Computed values

At the PBE level, GeWO<sub>5</sub> (I4mm) (at a pressure of 2 GPa) shows a cell volume per atom of 16.3 Å^3/atom.
When unstrained ZnTe (F-43m) is measured, the volume is 28.08 Å³/atom (diffraction). At the Stillinger-Weber (force field) level, zinc telluride (P6<sub>3</sub>mc) (ε_[11-20] = +0.75%, uniaxial) shows a cell volume per atom of 28.5 Å^3/atom.
At the PBE level, Pb<sub>2</sub>SSe (P3m1) (remark: without LO-TO splitting) shows a highest phonon wavenumber at q = 0 (without LO–TO splitting) of 147 1/cm.
According to PW91, a free-standing 2D crystal of BiAsSe<sub>2</sub>Te (remark: doubtful) has a reciprocal of the direction-averaged inverse hole effective mass of 0.763 m_e.
According to PBEsol, Fe2NiB (I-4) (+0.5% biaxial strain in the (001) plane) has a lattice strain Δd/d<sub>0</sub> of the (001) planes of -0.336 %.
At the MACE-MPA-0 (machine-learned potential) level, GaAl<sub>2</sub> (P-3m1) shows a cell volume per atom of 17.0 Å^3/atom.
At the revPBE level, Ca<sub>2</sub>MgPbGe<sub>2</sub> (P-4m2) shows an enthalpy of formation of -0.27 eV atom⁻¹.
According to MACE-MPA-0 (machine-learned potential), Nb3V3Sn2 (R32) has an enthalpy of formation of -0.11 eV atom⁻¹.